We ran PBEsol on elpasolite cesium silver bismuth bromide (-2.25% uniaxial strain along [111], other dimensions held) and found that its low-frequency dielectric constant is 14.
We ran PBEsol on tantalum nitride (TaN) (P63/mmc, hexagonal) and found that its DOS within ~0.2 eV of E_F is 0.169 states/eV per atom and its avg. Fermi velocity v_F is 4.399 10⁵ m/s.
We ran PBEsol on Cd2Zn2S3Se (P3m1) (-1.5% biaxial strain in the (0001) plane) and found that its ε_zz (z normal to the (0001) plane) is 1.090 %.
When Au1 Ga1 Mg1 (P-62m, hexagonal) is calculated with SevenNet-0 (machine-learned potential), the cell volume per atom is 18 A^3/atom. Experimentally, it has a volume of 17.62 Å³/atom (296 K, diffraction).
When SnC (P63/mmc) (on the lattice of TiC) is calculated with MACE-MPA-0 (machine-learned potential), the c11 is 604.9 GPa, the c12 is 619.9 GPa, the c13 is 303.1 GPa, the c33 is 714.6 GPa and the c44 is 60.58 GPa.
We ran PBEsol on Y3GaAlN5 (Cm) and found that its cell volume per atom is 12 A^3/atom.
When WC-type molybdenum mononitride (+3% biaxial strain in the (0001) plane) is calculated with LDA, the DOS within ~0.2 eV of E_F is 0.543 states/eV per atom, the avg. Fermi velocity v_F is 6.140 10⁵ m/s, the ΔE vs. the undeformed cell is 35.94 meV per atom and the half-trace of the in-plane stress tensor (compression negative) is 19.42 GPa.
When O4 Sn1 Zr1 (Pnc2, orthorhombic) is calculated with r2SCAN, the volumetric mass density is 6.208 g/cm3, the mean nearest-neighbor separation is 2.035 angstrom, the length of lattice vector a is 5.233 angstrom, the b is 4.915 angstrom, the c lattice constant is 5.697 angstrom and the average of the 4 shortest interatomic distances from the Zr site is 2.070 angstrom.